Simulation summary

DyAuSn [P63mc] / MACE-MPA-0 (machine-learned potential) / ΔH<sub>f</sub> -0.83 eV/atom
NaTlSe2 [I-4m2] / r2SCAN+D4 / volume 25.9 Å³/atom
W2Mo2S3Se5 [P3m1] / optB88-vdW / volume 20.2 Å³/atom
L12 Ag<sub>3</sub>In, +1% biaxial strain in the (110) plane / SevenNet-l3i5 (machine-learned potential) / lowest ω<sub>opt</sub>(Γ) (< 0 if imaginary) 67.55 cm⁻¹
Ba2ScTaO6 [Pmm2], -1% biaxial strain in the (010) plane / DFT-PBEsol / energy difference ΔE with respect to the unstrained lattice 3.274 meV per atom / mean in-plane stress σ<sub>∥</sub> (positive = tensile) -3.719 GPa
AlB2-type niobium diboride, -1% uniaxial strain along [0001] / DFT-PBEsol / ⟨ε<sub>⊥</sub>⟩ 0.276 %
ordered Mg<sub>0.6</sub>Cd<sub>0.4</sub>O [I4/mmm], +2.4% biaxial strain in the (100) plane, other dimensions held / vdW-DF-cx / conduction-band effective mass 0.20 m0
CoNi<sub>4</sub>Si<sub>10</sub> [Immm], +3% uniaxial strain along [001] / DFT-PBE / largest Ni–ligand distance in the first coordination shell 2.394 Å / ⟨ε<sub>⊥</sub>⟩ -0.904 %
rutile niobium dioxide, at 6 GPa / DFT-r2SCAN / volume 11.5 Å³/atom; vs experiment: NbO2 (I41/a) at ambient pressure: volume 11.59 Å³/atom (diffraction)
ordered In<sub>0.5</sub>Ga<sub>0.5</sub>N [P-4m2], +0.5% biaxial strain in the (001) plane / PBE+D4 / lowest ω<sub>opt</sub>(Γ) (< 0 if imaginary) 145.1 cm⁻¹
ordered Sn<sub>0.5</sub>Ge<sub>0.5</sub> [P6<sub>3</sub>/mmc] / GFN1-xTB (tight binding) (remark: doubtful: it relaxed to a cell whose proportions differ from the given one's by over 8%) / volume 21.3 Å³/atom
ordered Ga<sub>0.2</sub>Al<sub>0.8</sub>P [Imm2], at 0.5 GPa / DFT-PBEsol / static k value 10.9
ordered Mg<sub>0.5</sub>Zn<sub>0.5</sub>O [R3m], -1% biaxial strain in the (10-10) plane / DFT-PBE (remark: without LO-TO splitting) / highest optical phonon frequency at Γ 536 cm⁻¹
InFeO<sub>3</sub> [P6<sub>3</sub>/mmc] / SCAN / total magnetic moment per atom 0.96 μB/atom
cubic Cs3Sb [Fm-3m], +2.4% uniaxial strain along [110], other dimensions held / DFT-PBE / conduction-band effective mass 0.17 m0
Si2N2O [Cmc21] / DFT-HSE06 / theoretical energy band gap 6.56 eV